* indium monosulfide in #12: rSCAN harmonic average of the effective mass of holes over crystal directions 0.325 mₑ
* tetragonal BaTiO3 in P4mm, +2.4% biaxial strain in the (110) plane, other dimensions held: hybrid DFT (HSE06) calculated direct gap Eg,dir 3.733 eV; vs measured: unstrained BaTiO3 (tetragonal, P4mm): smallest direct gap 3.13 eV (single crystal, 298 K, from k^2 extrapolation, optical absorption edge)
* Nb2Se5 in #139, pressurized to 1 GPa: DFT-PBE dilatation ΔV/V -2.431 %
* Mg2CdZnTe4 in #156, P3m1-ordered, unlike-pair fraction 10%: DFT-PBEsol E_rel (reference: P3m1 ordering, 20% unlike pairs) -0.755 meV atom⁻¹
* Ag3Pd3Sn2 in #6, keeping the Ag3Cu3Sn2 lattice: DFT-PBEsol D(E) averaged from about 0.2 eV below to about 0.2 eV above EF 0.338 states/eV per atom
* Mo4SSe7 in #6: PBE+D3(BJ) smallest first-neighbour distance of selenium 2.520 Å, longest Se bond length in the first coordination shell 2.532 Å
* Sr2HfRuO6 in #12: DFT-PBE D(E) averaged from about 0.2 eV below to about 0.2 eV above EF 0.285 states/eV per atom, degree of spin polarisation around EF -99.35 %, largest on-site spin moment 1.086 μ_B
* YLuO3 in #155, under biaxial strain of +1% in the (11-20) plane: SevenNet-0 (machine-learned potential) E(ε) − E(0) 1.854 meV atom⁻¹, average in-plane normal stress (+ tensile, − compressive) 2.080 GPa
* BCT-zinc oxide: DFT-PBE (remark: doubtful) static relative permittivity 10.3; vs measured: ZnO (wurtzite, P63mc): static permittivity 8.5 (averaged)
* Cd2ZnSeTe2 in Imm2, +3% biaxial strain in the (100) plane: SevenNet-0 (machine-learned potential) atomic volume 32.7 Å^3/atom
* demicheleite-(Br) (BiSBr) in Pnma: PBE+D3 harmonic average of the effective mass of holes over crystal directions 0.957 mₑ
* CuSn3O4, sheet, +3% uniaxial strain in its plane, at right angles to a shortest lattice vector: MACE-MPA-0 (machine-learned potential) E(ε) − E(0) 5.836 meV atom⁻¹, σ2D (uniaxial, tensile positive) 1.673 N/m
* AlVTe4, freestanding sheet, ε_biax = +1.6% in plane: DFT-PBE magnetic moment 0.18 μB/atom
* Sc2LaAlO6 in R3, at 3 GPa: DFT (LDA) calculated direct gap Eg,dir 4.165 eV
* K2ClBr in P-1: HSE06@PBE calculated band-gap energy 5.75 eV
* Ca6MnN5 in #193, FM ordering: DFT (r2SCAN) magnetic moment 0.17 μB/atom
* Sn2LaNbO6 in #225: SevenNet-l3i5 (machine-learned potential) formation energy from the elements -1.95 eV atom⁻¹
* InAlSn4As2 in #187: SevenNet-0 (machine-learned potential) (remark: without LO-TO splitting) highest phonon wavenumber at q = 0 (without LO–TO splitting) 172 1/cm
* YCu2Ge2 in #139: DFT (LDA) calculated band-gap energy 0.00 eV
* HgZn3Se2Te2 in #156, under biaxial strain of +3% in the (0001) plane: PET-OMAD-S (machine-learned potential) atomic volume 27.7 Å^3/atom
* MoRu in R-3m: PET-OMat-S (machine-learned potential) atomic volume 14.8 Å^3/atom
* Ca2Cd6SiGe in #99, -2.4% strain along [001], no Poisson relaxation: DFT-PBEsol uniaxial normal stress (compression negative) -2.679 GPa
* hafnium silicate in #216: DFT-PBE atomic volume 23.0 Å^3/atom; vs measured: HfSiO4 (I41/amd): volume 10.73 Å³/atom (diffraction)
* NbSiC2 in #156: DFT-PBEsol D(E) averaged from about 0.2 eV below to about 0.2 eV above EF 0.245 states/eV per atom
* Al4Se3S in #156: PBE+D3(BJ) elastic constant C13 9.49 GPa, elastic constant C33 36.93 GPa, elastic constant C44 8.46 GPa
* antiperovskite Mn3InC in #221: DFT-PBE D(E) averaged from about 0.2 eV below to about 0.2 eV above EF 1.049 states/eV per atom, degree of spin polarisation around EF -54.63 %, largest on-site spin moment 2.079 μ_B, Drude plasma energy ħω_p averaged over directions 2.386 eV, ⟨ρλ⟩ (orientational average) 13.27 10⁻¹⁶ Ω m²
* Ag6SbAsO8 in P23: DFT-PBEsol D(E) averaged from about 0.4 eV below to about 0.4 eV above EF 0.368 states/eV per atom
* Zr3SSe5 in #156: rev-vdW-DF2 atomic volume 24.7 Å^3/atom
* HfSSe, freestanding sheet, ε_biax = +2.25% in plane: PET-MAD-S 1.6 (machine-learned potential) lowest zone-centre optic mode frequency (negative when imaginary) 113.5 1/cm
* hexagonal cadmium telluride: hybrid DFT (HSE06) calculated direct gap Eg,dir 1.437 eV; vs measured: CdTe (P63mc): band gap 1.47 eV (film, UV-Vis absorption)
* perovskite SrTaNO2 in I4/mcm, +3% biaxial strain in the (100) plane: DFT-PBEsol harmonic average of the effective mass of holes over crystal directions 0.382 mₑ, E(ε) − E(0) 28.40 meV atom⁻¹, average in-plane normal stress (+ tensile, − compressive) 11.42 GPa
* BAlAsSb in #25: MACE-MPA-0 (machine-learned potential) (remark: without LO-TO splitting) highest phonon wavenumber at q = 0 (without LO–TO splitting) 414 1/cm